Simulation summary

| compound | symmetry | system | measured | theory | calculated minimum direct band gap [eV] |
|---|---|---|---|---|---|
| rhombohedral BiFeO3 | R3c | +2% uniaxial strain along [0001] | - | DFT (PBEsol) | 0.891 |
| TeSe5 | C2 | at 3 GPa | - | DFT (PBE) | 0.318 |
| rhombohedral HgCs4P2 | R-3m, No. 166 | - | - | DFT (PBEsol) | 1.139 |
| trigonal ordered ZnSe0.75Te0.25 | P3m1, No. 156 | - | - | DFT (PBEsol) | 0.474 |
| tetragonal TiPbO3 | P4mm, No. 99 | +1% biaxial strain in the (001) plane | - | revTPSS | 2.072 |
| trigonal ordered Sc0.5In0.5N | P3m1, No. 156 | -1% biaxial strain in the (0001) plane | - | r2SCAN meta-GGA | 1.814 |
| orthorhombic TiTeO4 | Cmmm, No. 65 | - | - | DFT (PBEsol) | 0.961 |
| tetragonal ordered Cd0.5Zn0.5O | P-4m2, No. 115 | +1.5% uniaxial strain along [100] | - | revPBE+D3 | 0.226 |
| cubic CaKF3 | Pm-3m, No. 221 | - | CaKF3 (Pnma): band gap = 10.86 eV | HSE06@PBE | 8.446 |
| 6H-SiC | P6_3mc, No. 186 | +0.5% biaxial strain in the (0001) plane | unstrained SiC (cubic, F-43m): smallest direct gap = 6.0 eV (300 K) | DFT (PBE) | 3.128 |
| orthorhombic InSc4Y3N8 | Pmmm, No. 47 | - | - | HSE06 hybrid DFT | 1.244 |
| ceria (CeO2) | Fm-3m | - | smallest direct gap = 3.27 eV (cubic fluorite, powder, UV-vis absorption) | revPBE | 1.895 |